Simulation summary

crystal & symmetry & system & method & result & observed \\
\hline
NiAs-type AuSn & - & biaxial ε∥ = +2.4%, (0001) plane & vdW-DF & average volume per atom 27.0 Å3/atom & unstrained AuSn (P63/mmc): volume 22.35 Å³/atom (diffraction) \\
RbKCaSnO4 & No. 10 & - & r2SCAN & highest phonon frequency at q = 0 for the cell used in the calculation 533.1 cm⁻¹; alloy formation enthalpy from the P2/m parent compounds K2CaSnO4 and Rb2CaSnO4 -12.95 meV atom⁻¹ & - \\